Ba5Bi2OSe [P4/mmm], on the lattice of Ba5Bi2OTe
functional: HSE06
calculated direct band gap: 1.091 eV
G_Hill: 19.70 GPa
E_VRH: 48.48 GPa
elastic stiffness c11: 60.42 GPa
elastic stiffness c12: 16.18 GPa
elastic stiffness c13: 16.27 GPa

C16H8F4I2N2O2 [P-1, no. 2]
functional: HSE06+D3
calculated direct band gap: 2.792 eV
harmonic mean of the directional hole effective masses: 1.607 mₑ

LaLuCl2Br4 [C2]
functional: r²SCAN
calculated direct band gap: 4.484 eV

SeOCl2 [P21/m]
functional: HSE12
calculated direct band gap: 5.106 eV

HfZr3S3Se5 [Cm]
functional: rev-vdW-DF2
calculated direct band gap: 0.388 eV

BiInTe3 [R3m, no. 160]
functional: rVV10
remark: doubtful: the gap is so narrow that the bands may be crossed or inverted
calculated direct band gap: 0.730 eV

chalcopyrite magnesium silicon arsenide
functional: HLE17
calculated direct band gap: 1.893 eV
measured: band gap 1.83 eV

KZnCoH6 [P312, no. 149]
functional: HSE06
calculated direct band gap: 3.739 eV